[r2SCAN+SOC] Zr4TaC5 [I4/m]: average DOS within approximately ±0.2 eV of the Fermi level = 0.181 states/eV per atom
[r2SCAN] Ni3Fe [I4/mmm] (remark: doubtful: the average over energy may be far from the value at the Fermi level itself, and can even change the other way): average DOS within approximately ±0.2 eV of the Fermi level = 0.860 states/eV per atom
[BEEF-vdW] InAl3NAs3 [Pmm2]: computed minimum vertical band gap = 0.204 eV
[PBEsol] Sc4Ru [I4/m]: formation energy = -0.27 eV/atom
[r2SCAN] Sr6AsP2At3 [C2/m], uniaxial strain ε = +2% along [100] (remark: doubtful): CBM effective mass = 0.45 m₀
[r2SCAN] Co3PtPd [R3m], in the ferromagnetic phase: magnetic moment per atom = 1.26 μB per atom
[GFN1-xTB (tight binding)] Si5CSn4 [R3m], (11-20) biaxial strain, ε = +1%: average volume per atom = 23.1 Å³ per atom
[PBEsol+DMFT] LaRhSi2 [Cmcm]: maximum PM-phase persistent d-shell moment = 0.025 μB, largest instantaneous d-shell magnetic moment = 1.155 μB, m*/m_band = 1.021
[OFR2] LiBi4Nb3O14 [C2/c] (remark: doubtful: it includes the strain energy of another functional's geometry): formation energy = -2.12 eV/atom
[HSE06] Co3NiAl2 [Cm], +0.8% biaxial strain in the (100) plane: average DOS within approximately ±0.2 eV of the Fermi level = 0.252 states/eV per atom, spin polarisation in the vicinity of the Fermi level = -15.02 %, highest spin moment of any atom = 1.793 μB
[PET-OMat-S (machine-learned potential)] Zn2La [Fd-3m]: formation energy = -0.33 eV/atom [experiment: Zn2La (Imma): formation enthalpy -101 kJ/mol (give or take 0.061, at 298 K, by solution calorimetry in tin)]
[HISS+SOC] Mg3NbAu4 [P4/mmm], +2% (001) biaxial strain, out-of-plane dimension fixed: average DOS within approximately ±0.2 eV of the Fermi level = 0.353 states/eV per atom
[r2SCAN] CoNiCu3 [Cm]: formation energy = 0.04 eV/atom
[r2SCAN] Tl2RhF6 [Fm-3m], uniaxial strain ε = -1% along [110]: average volume per atom = 17.2 Å³ per atom
[PBEsol] Ti3Co5 [P4/mmm]: transverse sound velocity v_t of the polycrystalline aggregate = 3.062 km/s, elastic Debye temperature θ_D = 445.2 K
[r2SCAN+rVV10] PbMgPF [P4/nmm]: formation energy = -1.23 eV/atom